{"compound": "AsAuCuK4P", "space_group": "Cm", "method": "DD-RSH-CAM", "computed bandgap [eV]": 2.11}
{"compound": "Pd4Sn", "space_group": "Fdd2", "system": "(1 0 0) slab, slab thickness = 4.8 Å", "method": "HSE06", "computed bandgap [eV]": 0.00}
{"compound": "Al3Ga2Zn2", "space_group": "C2/m", "system": "(1 0 0) slab, slab thickness = 17.1 Å", "method": "HSE03", "computed bandgap [eV]": 0.00}
{"compound": "Cu2ZnSiO4", "space_group": "C2/m", "method": "HSE12", "computed bandgap [eV]": 3.08}
{"compound": "Nb2TiZn6", "space_group": "P6/mmm", "system": "(10-10) slab, slab thickness = 6.3 Å", "method": "TM", "computed bandgap [eV]": 0.00}
{"compound": "BaSnNb2O8", "space_group": "C2/m", "system": "(100) surface, 4.5 Å film", "method": "HSE06", "computed bandgap [eV]": 3.23}
{"compound": "BeTe5Zn4", "space_group": "Cm", "method": "HSE06", "computed bandgap [eV]": 2.51}
{"compound": "CrNi5", "space_group": "P-62m", "system": "(10-10) slab, slab thickness = 14.7 Å", "method": "PBEsol", "computed bandgap [eV]": 0.00}
{"compound": "CGa13N", "space_group": "R3m", "method": "optB88-vdW", "computed bandgap [eV]": 0.00}
{"compound": "C2Hf3N3Ti2", "space_group": "Imm2", "method": "r²SCAN", "computed bandgap [eV]": 0.00}
{"compound": "Ga2SeTe", "space_group": "P63mc", "system": "two-dimensional structure, 2-layer stack", "observed": "GaTe0.5Se0.5 (alloy, monoclinic, C2/m): band gap 1.8 eV (nanostructure, photoluminescence)", "method": "evGW0@r2SCAN", "computed bandgap [eV]": 2.31}
{"compound": "FFeO3Te", "space_group": "P21/c", "method": "PBEsol", "remark": "not the ground state", "computed bandgap [eV]": 0.47}
{"compound": "MgAu2Ga", "space_group": "P63/mmc", "system": "(10-10) surface, 11.4 Å film", "method": "r²SCAN", "computed bandgap [eV]": 0.00}
{"compound": "InNb3", "space_group": "P4/mmm", "observed": "InNb3 (Pm-3n): band gap 0 eV (a metal, no gap)", "method": "HSE06", "computed bandgap [eV]": 0.00}
{"compound": "Al5CuRh6", "space_group": "Cmmm", "system": "(0 1 0) slab, slab thickness = 12.6 Å", "method": "r²SCAN", "computed bandgap [eV]": 0.00}
{"compound": "Nb4RuV", "space_group": "Cmmm", "method": "OFR2", "computed bandgap [eV]": 0.00}